Within r2SCAN+rVV10, ZrSeCl (P-1) is found to have a cell volume per atom of 24.9 Å^3/atom.
Within DFT (r2SCAN), CrFeO3 (C2/m, monoclinic) is found to have a net magnetization of 0.00 μ_B/atom.
ZrOTe (P213) was studied in r2SCAN+rVV10, where its modulus of rigidity (G) equals 44 GPa and its modulus of elasticity in tension equals 117 GPa.
Within DFT (r2SCAN), LaRh2Ga2 (P4/nmm) is found to have a formation energy from the elements of -0.89 eV per atom.
Within DFT (r2SCAN), lanthanum tantalate (LaTaO4) (Cmc21, orthorhombic) is found to have a modulus of rigidity (G) of 72 GPa and a modulus of elasticity in tension of 184 GPa.
marcasite-type RuP2 (Pnnm) was studied in DFT (r2SCAN), where its net magnetization equals 0.00 μ_B/atom.
Within DFT (PBE), Pt3Pd3Fe2 (Pmmm, orthorhombic) is found to have a cell volume per atom of 14.8 Å^3/atom.
Within DFT (r2SCAN), Al3NiLa (I4mm, tetragonal) is found to have a cell volume per atom of 19.2 Å^3/atom.
Within DFT (r2SCAN), AgYS2 (I41md) is found to have a cell volume per atom of 22.0 Å^3/atom.
CdLaCsTe3 (Cmcm, orthorhombic) was studied in r2SCAN, averaged at 300 K, where its average effective mass of holes equals 0.78 mₑ.
CuPt2Lu (Fm-3m, cubic) was studied in DFT (r2SCAN), where its cell volume per atom equals 16.6 Å^3/atom.
Within r2SCAN+rVV10, NbBeF6 (C2/m, monoclinic) is found to have a formation energy from the elements of -3.31 eV per atom.
Sn2NiNa2O6 (C2/m, monoclinic) was studied in r2SCAN+U, where its cell volume per atom equals 12.6 Å^3/atom.
FeMn4Nb2B2 (Pmmn, orthorhombic) was studied in DFT (r2SCAN), where its density equals 6.94 g cm⁻³, its cohesion energy equals 5.09 eV per atom and its N(E_F) equals 0.465 per eV per atom.
Within PBE0, potassium difluoroiodate (KIO2F2) (Pca21, orthorhombic) is found to have a theoretical E_g of 6.75 eV.
InTlF6 (R-3, rhombohedral) was studied in r2SCAN+rVV10, where its cell volume per atom equals 14.4 Å^3/atom.
Within DFT (r2SCAN), Mo2NiO7 (R-3, rhombohedral) is found to have a formation energy from the elements of -1.91 eV per atom.
Within r2SCAN+D4, ThCdBr6 (R3, rhombohedral) is found to have a cell volume per atom of 34.8 Å^3/atom.
CuKTe (P63/mmc, hexagonal) was studied in r2SCAN+rVV10, where its density equals 4.56 g cm⁻³, its decomposition energy (negative if stable) equals -4 meV per atom and its cohesion energy equals 3.21 eV per atom.
CoKO2 (P4/nmm, tetragonal) was studied in DFT (PBE), where its net magnetization equals 0.00 μ_B/atom.
Within DFT (r2SCAN), TiSiP2N6 (C2/c) is found to have a formation energy from the elements of -0.89 eV per atom.
Within DFT (r2SCAN), LiLuZnP2 (P3m1) is found to have a net magnetization of 0.00 μ_B/atom.
SnRu2Pa2 (P4/mbm, tetragonal) was studied in DFT (r2SCAN), where its formation energy from the elements equals -0.61 eV per atom.
Within DFT (r2SCAN), Be3RuMn2 (P-3m1, trigonal) is found to have a maximum local magnetic moment of 3.26 μB, a saturation magnetization of 0.00 T, an absolute DOS spin polarization at E_F of 0.0 % and a min(E_non-FM) − E_FM of -54 meV per magnetic atom.
Within r2SCAN with spin-orbit coupling in second variation, rubidium tetrachloroferrate(III) (RbFeCl4) (Pnma, orthorhombic) is found to have an orbital contribution μ_L to the moment of the most magnetic atom in r²SCAN of 0.023 μB.
Within r2SCAN+rVV10, NbRbI3 (P63/mmc, hexagonal) is found to have a formation energy from the elements of -0.96 eV per atom.
MnBF5 (P-1, triclinic) was studied in r2SCAN+U, where its cell volume per atom equals 12.4 Å^3/atom.
MoNbB4 (P6/mmm, hexagonal) was studied in DFT (PBE), where its density equals 7.11 g cm⁻³, its decomposition energy (negative if stable) equals 81 meV per atom, its cohesion energy equals 6.89 eV per atom and its N(E_F) equals 0.42 per eV per atom.
Within DFT (r2SCAN), MoTlCs2F6 (Fm-3m, cubic) is found to have a density of 5.43 g cm⁻³, a decomposition energy (negative if stable) of -21 meV per atom and a cohesion energy of 4.13 eV per atom. In the lab, it shows a density of 5.32 g/cm³ (elpasolite, powder).
Within hybrid DFT (HSE06), Li2CaHfF8 (I-4) is found to have a cell volume per atom of 11.5 Å^3/atom. In experiments on Li2CaHfF8 (I-4), the volume is 11.43 Å³/atom (diffraction).
Within DFT (r2SCAN), VLiH4 (P4/mmm, tetragonal) (spin polarization neglected) is found to have a cell volume per atom of 6.4 Å^3/atom.
Within DFT (r2SCAN), UPaBaO6 (P4/nmm, tetragonal) (remark: the magnetic order is undecided) is found to have a net magnetization of 0.11 μ_B/atom.